DFT results

Q: What does r2SCAN give for La4PtSi2 in I-42d?
A: The formation energy is -0.8 eV per atom.

Task: estimate the r2SCAN result for NiLiAs in #194.
Answer: formation energy -0.5 eV per atom

Task: estimate the r2SCAN result for VO$_2$ in #74.
Answer: theoretical density 4.20 g/cm³, ΔE vs. competing phases 37 meV/atom, atomization energy per atom 6.05 eV per atom and total density of states (TDOS) at E$_F$ 0.23 per eV per atom
In experiments on VO2 (P21/c), the density is 4.65 g/cm³ (specific gravity) and the cohesive energy is 5.96 eV per atom (heats of formation).

Q: What does r2SCAN give for LiBa4Sb3O12 in Im-3m?
A: The theoretical density is 6.61 g/cm³, the ΔE vs. competing phases is -41 meV/atom and the atomization energy per atom is 4.95 eV per atom.

Q: What does G0W0@r²SCAN, before the exciton give for CaCO$_3$ in #19?
A: The theoretical QP gap E$_g$ (G₀W₀, no e–h interaction) is 8.81 eV.

Q: What does r2SCAN give for CaNi2Ge in P63/mmc?
A: The bulk modulus K is 83 GPa.

Task: estimate the r2SCAN result for Th$_5$Si$_3$N in #193.
Answer: volume per atom 24 Å^3/atom

Q: What does PBE give for MnZnS$_2$ in #122?
A: The formation energy is -0.7 eV per atom.

Task: estimate the r²SCAN+D4 result for CHN$_2$Se$_2$ in #11.
Answer: formation energy 0.3 eV per atom

Q: What does PBE give for tetragonal C2RhU2 in I4/mmm?
A: The net magnetic moment μ is 0.4 Bohr magnetons per atom.

Task: estimate the PBE result for CsNaSiAs2 in Cmme.
Answer: theoretical density 3.53 g/cm³, ΔE vs. competing phases -17 meV/atom and atomization energy per atom 2.90 eV per atom

Task: estimate the r2SCAN result for Mn$_6$NbTa$_5$C$_2$ in #109.
Answer: theoretical density 11.42 g/cm³, ΔE vs. competing phases 15 meV/atom, atomization energy per atom 6.08 eV per atom and total density of states (TDOS) at E$_F$ 0.37 per eV per atom

Task: estimate the PBE result for Mn3Co3BeB2 in P-6.
Answer: net magnetic moment μ 1.2 Bohr magnetons per atom

Q: What does r2SCAN give for In$_3$Mg$_5$Tm in #38 (remark: 4f moments left out)?
A: The net magnetic moment μ is 0.0 Bohr magnetons per atom.

Task: estimate the r2SCAN result for MnLi$_2$TeSe in #105.
Answer: degree of spin polarisation of a current flowing in the best direction 0.0 %, maximum altermagnetic splitting ΔE$_{max}$ 0.00 eV, mean altermagnetic band splitting 0.000 eV and stabilization energy of the best altermagnetic state over the best non-altermagnetic state -63.1 meV per magnetic atom

Task: estimate the PBE+U result for Fe$_2$PbF$_6$ in #15 (remark: the magnetic order is undecided).
Answer: largest atomic magnetic moment 3.42 μB, magnetisation μ$_{0M}$ 0.00 T and min(E$_{non}$-FM) − E$_{FM}$ 0.0 meV per magnetic atom

Task: estimate the r2SCAN result for ThLi$_2$TeO$_6$ in #84.
Answer: net magnetic moment μ 0.0 Bohr magnetons per atom

Q: What does r2SCAN give for AgNa$_2$F$_4$ in #14?
A: The theoretical electronic band gap is 1.3 eV.

Task: estimate the r2SCAN result for Be$_2$BF$_7$ in #5.
Answer: net magnetic moment μ 0.0 Bohr magnetons per atom

Task: estimate the r2SCAN result for Mn$_2$CuS$_4$ in #227.
Answer: formation energy -0.8 eV per atom

Task: estimate the PBE result for Eu$_6$O$_5$Br$_4$ in #115.
Answer: volume per atom 24 Å^3/atom

Task: estimate the r2SCAN result for Pb$_2$K$_2$O$_3$ in #199.
Answer: theoretical density 5.96 g/cm³, ΔE vs. competing phases -55 meV/atom and atomization energy per atom 3.69 eV per atom
As measured, Pb2K2O3 (I213) has a density of 5.98 g/cm³ (cubic).

Task: estimate the HSE06 result for CsCl-type CsH.
Answer: formation energy -0.1 eV per atom
In the lab, CsH (Fm-3m) shows a formation enthalpy of -56 kJ/mol.

Q: What does r2SCAN give for Lu$_2$O$_2$Te in #139?
A: The formation energy is -3.2 eV per atom.

Q: What does r2SCAN give for LaOI in P4/nmm?
A: The theoretical density is 5.65 g/cm³, the ΔE vs. competing phases is -179 meV/atom and the atomization energy per atom is 5.75 eV per atom.

Task: estimate the HSE06 result for PbF$_2$ in #11.
Answer: theoretical electronic band gap 5.5 eV
As measured, PbF2 (Fm-3m) has a band gap of 5.84 eV (298 K, reflectance).

Q: What does a learned potential give for TlPt$_2$La in #194?
A: The E(lowest other structure from search) − E(this crystal) after MLIP-only relaxation of both is -50 meV/atom.

Q: What does r2SCAN give for ilmenite-type ZnGeO$_3$ in #148?
A: The rigidity modulus is 62.7 GPa and the elastic modulus is 170 GPa.

Task: estimate the r²SCAN+U result for VCuAgF$_8$ in #2.
Answer: volume per atom 14 Å^3/atom

Q: What does r²SCAN+U give for VBr$_4$ in #215?
A: The volume per atom is 38 Å^3/atom.

Q: What does r²SCAN+rVV10 give for CsFrTe in #62?
A: The volume per atom is 49 Å^3/atom.

Task: estimate the r²SCAN+U+rVV10 result for Ti$_2$MgO$_4$ in #88.
Answer: formation energy -3.1 eV per atom